Computed values

[PET-OMAD-S (machine-learned potential)] InGa3AlP5 in R3m: cell volume per atom = 21.2 Å³/atom
[SevenNet-l3i5 (machine-learned potential)] ordered AlTe0.5Se0.5 in No. 5: K0 = 54 GPa
[hybrid DFT (HSE06)] Sc3ZnAl2 in No. 123: density of states N(E) averaged over approximately EF ± 0.4 eV = 0.396 states/eV per atom
[DFT (PBEsol)] Ga3Al2BP6 in No. 156 (remark: doubtful): relative permittivity εr (electronic contribution, averaged over directions) = 10.02, direction-averaged n(0) = 3.165
[optB88-vdW] BaSrPtBr in No. 11 (remark: doubtful: it includes the strain energy of another functional's geometry): E_f = -1.47 eV per atom
[LAK] TiMo3CN3 in Pm-3m: density of states N(E) averaged over approximately EF ± 0.2 eV = 0.598 states/eV per atom
[DFT-LDA] V3Mo3Ge2 in No. 155: cell volume per atom = 13.6 Å³/atom
[DFT-LDA] WSiC2 in No. 160: density of states N(E) averaged over approximately EF ± 0.2 eV = 0.389 states/eV per atom, average Fermi velocity = 3.462 10⁵ m/s
[DFT-LDA] BiSb3Te6 in No. 6: cell volume per atom = 31.4 Å³/atom
[WC] TaSn in No. 191 (remark: doubtful: it includes the strain energy of another functional's geometry): E_f = 0.01 eV per atom
[DFT (PBEsol)] ordered In0.5Al0.5N in No. 156, pressure: 7.5 GPa: computed electronic band gap = 1.04 eV [experiment: In0.5Al0.5N (alloy, wurtzite, P63mc): optical gap 2.56 eV (film, sputtered on sapphire, degenerate n-type 10^20-10^21 cm-3, Burstein-Moss shifted)]
[PET-OMat-S+D3(BJ) (machine-learned potential)] Hg2ZnSSe2 in No. 8: cell volume per atom = 25.8 Å³/atom
[DFT (r2SCAN)] Mo2PtAg in No. 25: E_f = 0.12 eV per atom
[DFT (r2SCAN)] MoNb2N3 in No. 194: bulk resistivity at room temperature = 50.3 μΩ·cm
[DFT (r2SCAN)] EuAgBi in No. 186: E_f = -0.71 eV per atom
[DFT (r2SCAN)] SrGaScS4 in No. 125: static dielectric constant ε0 = 10.4
[DFT (r2SCAN)] CaMgC2N4 in No. 10: computed electronic band gap = 4.14 eV
[PET-OMat-S (machine-learned potential)] V2Ni in No. 69, +2% (010) biaxial strain, out-of-plane dimension fixed: strain energy = 12.69 meV per atom, avg. in-plane stress (+ = tension) = 7.720 GPa
[AM05+U] La4Pt in No. 10: density of states N(E) averaged over approximately EF ± 0.2 eV = 1.380 states/eV per atom
[TM] B33 NiTi in Cmcm: cell volume per atom = 13.4 Å³/atom [experiment: NiTi (P21/m): volume 13.68 Å³/atom (diffraction)]
[DFT (PBEsol)] Zn3InSnSe2 in R-3m: frequency of the lowest Γ-point optical mode (negative values denote imaginary frequencies) = -48.18 cm⁻¹
[MS-PBEl] ordered Hf0.75Zr0.25C in No. 221: density of states N(E) averaged over approximately EF ± 0.2 eV = 0.118 states/eV per atom
[DFT (PBEsol)] Ba2CaSe3 in No. 164: static dielectric constant ε0 = 13.4
[hybrid DFT (HSE06)] MoRuCoSi3 in No. 25: density of states N(E) averaged over approximately EF ± 0.4 eV = 0.328 states/eV per atom
[DFT (PBEsol)] MgCd3Zn2Se6 in No. 156 (remark: doubtful): relative permittivity εr (electronic contribution, averaged over directions) = 7.038, direction-averaged n(0) = 2.653
[DFT (PBEsol)] ordered In0.5Al0.5Sn in No. 123: cell parameter a = 3.432 Å, unit-cell edge length c = 8.155 Å, ρ = 6.556 g/cc, avg. NN distance rNN = 3.100 Å
[r²SCAN+D3(BJ)] MgPtO3 in No. 161: relative permittivity εr (electronic contribution, averaged over directions) = 8.058, direction-averaged n(0) = 2.839
[DFT (PBEsol)] Si4C3Ge in No. 121, -0.5% uniaxial strain parallel to [110]: frequency of the lowest Γ-point optical mode (negative values denote imaginary frequencies) = 207.5 cm⁻¹
[hybrid DFT (HSE06)] PbGeO4 in No. 30, at the lattice parameters of SnGeO4: computed electronic band gap = 2.33 eV
[v2-sregTM] Si4CGe3 in No. 38, pressure: 9 GPa: density of states N(E) averaged over approximately EF ± 0.2 eV = 0.069 states/eV per atom
[r²SCAN+SOC] Cu2ZrP2 in No. 164, +3% uniaxial strain parallel to [0001]: density of states N(E) averaged over approximately EF ± 0.2 eV = 0.143 states/eV per atom, strain energy = 8.326 meV per atom, uniaxial tensile stress (negative in compression) = 5.667 GPa
[BEEF-vdW] RbMgRhCl6 in No. 149: computed electronic band gap = 1.78 eV